- tetragonal Ba3HfO5 in No. 123: r²SCAN density ρ 6.89 g/cm^3, decomposition energy ΔEd (compound minus competing phases) 12 meV per atom, cohesive energy Ec 6.23 eV atom⁻¹
- trigonal TlSnNb2S4 in No. 164: r²SCAN+rVV10 density ρ 6.40 g/cm^3, decomposition energy ΔEd (compound minus competing phases) 50 meV per atom, cohesive energy Ec 4.96 eV atom⁻¹, DOS(EF) 0.33 per eV per atom
- orthorhombic CuInTe2 (copper indium telluride) in No. 19: r²SCAN electronic contribution to the dielectric constant from r2SCAN 11.96; vs measured: CuInTe2 (I-42d): electronic permittivity = 9.3
- tetragonal Ca2ScSi2 in No. 127: r²SCAN calculated bandgap 0.00 eV
- trigonal Ca4In2Te5 in No. 164: r²SCAN density ρ 4.64 g/cm^3, decomposition energy ΔEd (compound minus competing phases) 45 meV per atom, cohesive energy Ec 3.67 eV atom⁻¹
- hexagonal NaNbTe2 in No. 194, start: r²SCAN: G0W0 from r²SCAN minimum direct band gap Eg (G0W0 on r2SCAN) 1.19 eV, r2SCAN-based G0W0 direct–fundamental gap difference 0.36 eV
- MgInAlSiO6 in P21, (012) surface: r²SCAN E_surf 1.39 J/m^2
- tetragonal Cu3PSe4 (copper selenophosphate) in No. 121: HSE06 calculated bandgap 0.95 eV; vs measured: Cu3PSe4 (Pmn21): optical gap = 1.4 eV (at room temperature, by diffuse reflectance, on a powder)
- Cu4Pd12S7 in I-43m: r²SCAN shear modulus 44 GPa, tensile modulus 120 GPa
- orthorhombic Re2SiP2 in No. 60: r²SCAN formation energy per atom -0.31 eV atom⁻¹
- La2AlRhO6 in P21/m: r²SCAN density ρ 7.12 g/cm^3, decomposition energy ΔEd (compound minus competing phases) 27 meV per atom, cohesive energy Ec 6.37 eV atom⁻¹
- β-NaFeO2-type magnesium silicon nitride, neutral N vacancy defect: r²SCAN change in total supercell magnetisation on introducing a vacancy 1 Bohr magnetons
- monoclinic Si2O3S2(112) in No. 15: r²SCAN E_surf 0.84 J/m^2
- rhombohedral LaCo12B6 in No. 166: r²SCAN shear modulus 122 GPa, tensile modulus 306 GPa
- rock salt cadmium sulfide: G0W0 with spin-orbit coupling calculated bandgap 1.36 eV; vs measured: CdS (hexagonal, P63mc): band gap = 2.42 eV
- Li10Mg3Zn7N10 in P-4m2: HSE06 calculated smallest direct gap 2.17 eV
- triclinic Ba12Zn11Zr2SnS28 in No. 1: HSEsol mean atomic volume 24.2 Å^3/atom
- Sr23O22(O2)2 in P4/mmm: r²SCAN (remark: the magnetic order is undecided) total magnetic moment per atom 0.04 Bohr magnetons per atom
- stibnite-type bismuth sulfide(100): r²SCAN+rVV10 E_surf 0.30 J/m^2
- GdSiS3 in P21/c: HSE06 calculated smallest direct gap 3.21 eV
- monoclinic Mn2As2O7 (manganese pyroarsenate) in No. 5: r²SCAN total magnetic moment per atom 0.00 Bohr magnetons per atom
- tetragonal Ti3Os2Cd2 in No. 139: r²SCAN formation energy per atom -0.42 eV atom⁻¹
- tetragonal LaPdNH2 in No. 123: r²SCAN formation energy per atom -0.68 eV atom⁻¹
- cubic LaIrSi in No. 198: r²SCAN mean atomic volume 22.0 Å^3/atom; vs measured: volume = 21.47 Å³/atom (diffraction)
- orthorhombic Fe2O3 (ferric oxide) in No. 58: HSE06 ferromagnetic stabilization energy relative to the lowest competing magnetic order -349 meV per magnetic atom
- cubic NaBaScMoO6(110) in No. 216: r²SCAN E_surf 1.18 J/m^2
- orthorhombic LuNi in No. 62: r²SCAN current spin polarisation (positive for majority spin) 0.00 %, lowest plasma frequency ωp along any direction 3.05 eV, largest principal plasma frequency 4.65 eV, resistivity × mean free path (ρλ) 14.0 10⁻¹⁶ Ω m², best-axis ρλ product 10.5 10⁻¹⁶ Ω m², worst-axis ρλ product 24.4 10⁻¹⁶ Ω m²
- KAl7Si2F30 in P-3: r²SCAN total magnetic moment per atom 0.00 Bohr magnetons per atom
- orthorhombic CuSiO3 (copper metasilicate) in No. 51, (001) surface plane: r²SCAN+U+rVV10 E_surf 0.20 J/m^2
- tetragonal CaZnAsF in No. 129: HSE06 calculated smallest direct gap 1.94 eV, calculated band gap with SOC 1.85 eV
- β-dicalcium silicate: r²SCAN bulk elastic modulus 109 GPa; vs measured: bulk modulus = 103 GPa (powder)
- tetragonal BaTiN2(001) in No. 129: r²SCAN (remark: on (001), nearest to Ba and N) r2SCAN H2* dissociation barrier 0.09 eV, r2SCAN transition-state energy for H2 dissociation 0.00 eV